Computed values

Cs2SnGeCl6 (P4/mmm) | PBEsol | ρ: 3.590 g/cm³ | average nearest-neighbor distance: 2.863 Å | unit cell dimension a: 5.372 Å | unit-cell edge length c: 10.74 Å | average distance from Cl to its 2 nearest neighbors: 2.685 Å
scandium tantalate (No. 109) | PBEsol | ρ: 6.795 g/cm³ | average nearest-neighbor distance: 1.982 Å | unit cell dimension a: 6.726 Å | unit-cell edge length c: 6.265 Å | average distance from Sc to its 6 nearest neighbors: 2.095 Å
NaAg2Al3O6 (No. 12) | PBEsol | ρ: 5.651 g/cm³ | average nearest-neighbor distance: 2.069 Å | unit cell dimension a: 4.984 Å | lattice parameter b: 8.631 Å | unit-cell edge length c: 5.920 Å | conventional unit cell angle β: 106.4 degrees
ordered Sr0.75Ca0.25Mg2 (No. 156) | PBEsol | ρ: 2.315 g/cm³ | average nearest-neighbor distance: 3.288 Å | unit cell dimension a: 6.390 Å | unit-cell edge length c: 10.09 Å | average distance from Ca to its 16 nearest neighbors: 3.732 Å | average distance from Sr to its 16 nearest neighbors: 3.750 Å
SrHfZn2Cd2Sb4 (No. 10) | PBEsol | ρ: 7.458 g/cm³ | average nearest-neighbor distance: 2.817 Å | unit cell dimension a: 6.932 Å | lattice parameter b: 4.694 Å | unit-cell edge length c: 7.586 Å | conventional unit cell angle β: 90.35 degrees
MgZnCd3O5 (No. 8) | PBEsol | ρ: 5.926 g/cm³ | average nearest-neighbor distance: 2.033 Å | unit cell dimension a: 11.46 Å | lattice parameter b: 3.398 Å | unit-cell edge length c: 8.416 Å | conventional unit cell angle β: 119.9 degrees
Na2VBiO6 (R3) | PBEsol | ρ: 5.193 g/cm³ | average nearest-neighbor distance: 1.994 Å | unit cell dimension a: 5.360 Å | unit-cell edge length c: 15.50 Å | average distance from Na to its 3 nearest neighbors: 2.347 Å
LuInTa2O8 (P2) | r2SCAN | ρ: 8.790 g/cm³ | average nearest-neighbor distance: 1.964 Å | unit cell dimension a: 4.930 Å | lattice parameter b: 5.765 Å | unit-cell edge length c: 5.186 Å | conventional unit cell angle β: 92.17 degrees
Al6As3Sb2P (No. 8) | PBEsol | ρ: 3.743 g/cm³ | average nearest-neighbor distance: 2.458 Å | unit cell dimension a: 7.105 Å | lattice parameter b: 12.32 Å | unit-cell edge length c: 7.104 Å | conventional unit cell angle β: 109.3 degrees
SiGe (P21) | r2SCAN | ρ: 4.283 g/cm³ | average nearest-neighbor distance: 2.413 Å | unit cell dimension a: 5.806 Å | lattice parameter b: 6.932 Å | unit-cell edge length c: 5.821 Å | conventional unit cell angle β: 90.08 degrees
NaAgSc2Se4 (No. 123) | r2SCAN | ρ: 5.202 g/cm³ | average nearest-neighbor distance: 2.739 Å | unit cell dimension a: 5.592 Å | unit-cell edge length c: 5.478 Å | average distance from Se to its 6 nearest neighbors: 2.777 Å
ZrSn2GeSi2N8 (Pm) | PBEsol | ρ: 4.988 g/cm³ | average nearest-neighbor distance: 1.847 Å | unit cell dimension a: 8.140 Å | lattice parameter b: 3.175 Å | unit-cell edge length c: 8.344 Å | conventional unit cell angle β: 118.5 degrees
Cd2SnS3 (No. 11) | PBE | ρ: 5.495 g/cm³ | unit cell dimension a: 6.849 Å | lattice parameter b: 3.986 Å | unit-cell edge length c: 9.735 Å | conventional unit cell angle β: 90.01 degrees | average distance from Cd to its 6 nearest neighbors: 2.772 Å
Hf2TiCo3Ge2Si (No. 6) | PBEsol | ρ: 9.962 g/cm³ | average nearest-neighbor distance: 2.454 Å | unit cell dimension a: 6.148 Å | lattice parameter b: 3.802 Å | unit-cell edge length c: 6.156 Å | conventional unit cell angle β: 119.0 degrees
ordered Hf0.75Zr0.25 (No. 44) | PBE | ρ: 11.47 g/cm³ | average nearest-neighbor distance: 3.139 Å | unit cell dimension a: 3.208 Å | lattice parameter b: 10.17 Å | unit-cell edge length c: 5.562 Å | average distance from Hf to its 12 nearest neighbors: 3.177 Å
CsKH2F4 (No. 97) | LDA | ρ: 3.518 g/cm³ | average nearest-neighbor distance: 1.570 Å | unit cell dimension a: 5.759 Å | unit-cell edge length c: 7.117 Å | average distance from Cs to its 8 nearest neighbors: 2.847 Å | average distance from K to its 8 nearest neighbors: 2.847 Å
Cs3TlSn2Cl12 (No. 115) | r2SCAN | ρ: 3.777 g/cm³ | average nearest-neighbor distance: 2.717 Å | unit cell dimension a: 7.333 Å | unit-cell edge length c: 10.35 Å | average distance from Tl to its 12 nearest neighbors: 3.629 Å | average distance from Cs to its 12 nearest neighbors: 3.680 Å
La4CrWO12 (No. 38) | PBEsol | ρ: 5.689 g/cm³ | average nearest-neighbor distance: 2.019 Å | unit cell dimension a: 6.010 Å | lattice parameter b: 6.013 Å | unit-cell edge length c: 15.89 Å | average distance from Cr to its 4 nearest neighbors: 1.648 Å
ordered ThAs0.5P0.5 (No. 123) | r2SCAN | ρ: 10.09 g/cm³ | average nearest-neighbor distance: 3.123 Å | average distance from P to its 8 nearest neighbors: 3.123 Å | average distance from As to its 8 nearest neighbors: 3.123 Å
YScGeSiO7 (No. 1) | PBE | ρ: 4.035 g/cm³ | average nearest-neighbor distance: 1.781 Å | unit cell dimension a: 4.837 Å | lattice parameter b: 5.551 Å | unit-cell edge length c: 5.615 Å | average distance from Y to its 6 nearest neighbors: 2.302 Å
K2ZnS2O6 (No. 166) | PBEsol | ρ: 3.398 g/cm³ | average nearest-neighbor distance: 1.838 Å | unit cell dimension a: 5.308 Å | unit-cell edge length c: 18.24 Å | average distance from K to its 16 nearest neighbors: 3.077 Å
rhombohedral sodium niobate (No. 161) | PBEsol | ρ: 4.567 g/cm³ | average nearest-neighbor distance: 1.998 Å | unit cell dimension a: 5.489 Å | unit-cell edge length c: 13.70 Å | average distance from Na to its 6 nearest neighbors: 2.478 Å [expt.: a = 5.486, c = 13.73 Å (84 K, diffraction); NaNbO3 (lueshite, Pbcm): density 4.575 g/cm³ (X-ray density)]
ordered PbTe0.25Se0.75 (No. 221) | rev-vdW-DF2 | ρ: 8.044 g/cm³ | average nearest-neighbor distance: 3.134 Å | unit cell dimension a: 6.269 Å | average distance from Se to its 6 nearest neighbors: 3.134 Å | average distance from Te to its 6 nearest neighbors: 3.134 Å
HfSnTeSSe2 (No. 1) | r2SCAN | ρ: 5.024 g/cm³ | average nearest-neighbor distance: 2.497 Å | average distance from S to its 2 nearest neighbors: 2.409 Å | average distance from Te to its 2 nearest neighbors: 2.748 Å
PdPtGeSi (No. 6) | PBE | ρ: 10.44 g/cm³ | average nearest-neighbor distance: 2.462 Å | unit cell dimension a: 5.718 Å | lattice parameter b: 3.639 Å | unit-cell edge length c: 6.152 Å | conventional unit cell angle β: 90.49 degrees
Zr2TiN3 (No. 71) | PBE | ρ: 6.628 g/cm³ | average nearest-neighbor distance: 2.219 Å | unit cell dimension a: 3.178 Å | lattice parameter b: 4.509 Å | unit-cell edge length c: 9.524 Å | average distance from Zr to its 6 nearest neighbors: 2.264 Å
LuScSiGeO7 (No. 1) | PBEsol | ρ: 5.269 g/cm³ | average nearest-neighbor distance: 1.764 Å | unit cell dimension a: 4.806 Å | lattice parameter b: 5.453 Å | unit-cell edge length c: 5.511 Å | average distance from Si to its 4 nearest neighbors: 1.644 Å
Ti2MoWFe8 (No. 156) | PBEsol (remark: doubtful) | ρ: 9.689 g/cm³ | average nearest-neighbor distance: 2.410 Å | unit cell dimension a: 4.628 Å | unit-cell edge length c: 7.598 Å | average distance from Ti to its 16 nearest neighbors: 2.745 Å
Cd3Sb2P4 (No. 215) | PBE | ρ: 4.801 g/cm³ | average nearest-neighbor distance: 2.704 Å | unit cell dimension a: 6.246 Å | average distance from Cd to its 4 nearest neighbors: 2.705 Å
LiY3S3Te2 (No. 189) | PBEsol | ρ: 3.073 g/cm³ | average nearest-neighbor distance: 2.539 Å | unit cell dimension a: 9.554 Å | unit-cell edge length c: 4.272 Å | average distance from Te to its 3 nearest neighbors: 2.962 Å
Au3AsS3 (No. 161) | PBEsol | ρ: 8.771 g/cm³ | average nearest-neighbor distance: 2.308 Å | unit cell dimension a: 10.55 Å | unit-cell edge length c: 8.976 Å | average distance from As to its 3 nearest neighbors: 2.347 Å
In3Ga2AlSb6 (No. 6) | LDA | ρ: 5.569 g/cm³ | average nearest-neighbor distance: 2.675 Å | unit cell dimension a: 7.680 Å | lattice parameter b: 4.442 Å | unit-cell edge length c: 10.85 Å | conventional unit cell angle β: 90.01 degrees